[LDA] AlB2-type TaB2 (P6/mmm): rigidity modulus = 221 GPa, modulus of elasticity = 544 GPa [experiment: shear modulus = 228 GPa (powder), Young's modulus = 550 GPa]
[r2SCAN+rVV10] Ba2CuO2Br (R-3m): rigidity modulus = 15 GPa, modulus of elasticity = 41 GPa